{"formula": "SrTa2V2O11", "sg": "Cm", "xc": "DFT (r2SCAN)", "unit-cell parameter a [Å]": 9.527, "b-axis length [Å]": 5.549, "unit cell dimension c [Å]": 9.514}
{"formula": "Cd2SnSiP4", "sg": "No. 82", "case": "(100) surface plane, d_slab = 8.6 Å", "xc": "MS1", "ionization potential [eV]": 5.2}
{"formula": "A15 Mo3Ge", "sg": "No. 223", "case": "palladium atom occupying a germanium lattice site, on 1 of 8 sublattice sites", "xc": "DFT-LDA", "remark": "doubtful: it includes the strain energy of another functional's geometry", "substitution energy E_sub [eV]": 0.7}
{"formula": "Ba2ScBiO6", "sg": "No. 225", "case": "hafnium atom occupying a bismuth lattice site, on 1 of 4 sublattice sites", "xc": "hybrid DFT (HSE06)", "computed largest spacing between adjacent energy levels near the Fermi level [eV]": 2.936, "computed energy gap between occupied and unoccupied states [eV]": 0.000, "largest atomic spin magnetic moment [μ_B]": 0.115}
{"formula": "SrTiO3", "sg": "No. 74", "case": "tantalum atom occupying a titanium lattice site, on 1 of 6 sublattice sites", "xc": "r²SCAN+rVV10", "substitution energy E_sub [eV]": 0.8}
{"formula": "MnCoFe3Ni3", "sg": "I4mm", "xc": "HSE03", "remark": "doubtful: it includes the strain energy of another functional's geometry", "excess enthalpy over a mechanical mixture of P4mm Mn2Fe3Ni3 and P4mm Co2Fe3Ni3 [meV per atom]": 11.21}
{"formula": "gamma-Si3N4", "sg": "Fd-3m", "xc": "hybrid DFT (HSE06)", "computed largest spacing between adjacent energy levels near the Fermi level [eV]": 4.766, "computed energy gap between occupied and unoccupied states [eV]": 4.766, "experimental value": "band gap = 4.8 eV (cubic spinel, powder, soft X-ray absorption and emission spectroscopy)"}
{"formula": "HfZr2Zn3", "sg": "No. 123", "xc": "DFT (r2SCAN)", "unit-cell parameter a [Å]": 3.305, "unit cell dimension c [Å]": 9.941, "calculated density [g/cc]": 8.517, "average nearest-neighbour interatomic distance [Å]": 2.854, "closest atom–atom distance [Å]": 2.835}
{"formula": "Pu4SO3F4", "sg": "I-42m", "xc": "hybrid DFT (HSE06)", "remark": "doubtful: the result may have an error that comes from the set-up or the analysis", "largest atomic spin magnetic moment [μ_B]": 4.322}
{"formula": "hexagonal WO3", "sg": "No. 193", "case": "sulfur atom occupying an oxygen lattice site (next to 1 W), on 1 of 18 sublattice sites", "xc": "optB86b-vdW", "remark": "doubtful: it includes the strain energy of another functional's geometry", "substitution energy E_sub [eV]": 3.1}
{"formula": "Hf2PbC", "sg": "No. 194", "case": "(11-20) surface plane, d_slab = 6.7 Å", "xc": "r²SCAN+rVV10+SOC", "remark": "doubtful: it includes the strain energy of another functional's geometry", "surface energy γ [J m⁻²]": 2.2}
{"formula": "rutile GeO2", "sg": "P42/mnm", "case": "V substituting for Ge, 1 in 8", "xc": "hybrid DFT (HSE06)", "computed largest spacing between adjacent energy levels near the Fermi level [eV]": 3.309, "computed energy gap between occupied and unoccupied states [eV]": 3.309, "total spin moment m_s of the cell [μ_B]": 1, "largest atomic spin magnetic moment [μ_B]": 0.869, "experimental value": "undoped GeO2 (rutile, P42/mnm): band gap = 4.68 eV"}
{"formula": "A15 V3Ge", "xc": "DFT (r2SCAN)", "V/N [Å^3/atom]": 13, "experimental value": "volume = 13.48 Å³/atom (diffraction)"}
{"formula": "AgZnVO4", "sg": "No. 82", "case": "(100) surface plane, d_slab = 12.6 Å", "xc": "DFT (PBEsol)", "EA [eV]": 5.0}
{"formula": "TlHClBr", "sg": "Cm", "case": "(010) surface, 7.5 Å film", "xc": "DFT (r2SCAN)", "EA [eV]": 2.6}
{"formula": "Fe2Co2Ge", "case": "(0001)-oriented film, thickness ≈ 12 Å, indices referred to the ordered cell, Ni substituted for the outermost Fe", "xc": "DFT (PBEsol)", "work function [eV]": 4.5}